Compound; Symmetry; measured; Functional; Remark; Volume [Å³/atom]
indium(II) telluride-II; -; volume = 29.22 Å³/atom (diffraction); r²SCAN0; -; 29.8
Rb2CO3; P21/c; volume = 17.97 Å³/atom (diffraction); LDA; -; 16.3
NaCl-type strontium monosulfide; -; volume = 27.14 Å³/atom (diffraction); PET-MAD (a learned potential that was trained on r²SCAN), at its own relaxed structure and not DFT's; -; 27.6
low-temperature argyrodite Ag₈SnSe₆; -; volume = 22.80 Å³/atom (diffraction); HSEsol; it relaxed far from the starting structure; 22.4
Pd₂Al; Pnma; -; revPBE; -; 15.0
cubic boron monoarsenide; -; volume = 13.63 Å³/atom (diffraction); revPBE; -; 14.1
wolframite-type manganese(II) molybdate; -; MnMoO4 (C2/m): volume = 14.23 Å³/atom (diffraction); revPBE; -; 11.8
L21 Pd₂HfAl; -; -; GGA-PBE; -; 16.6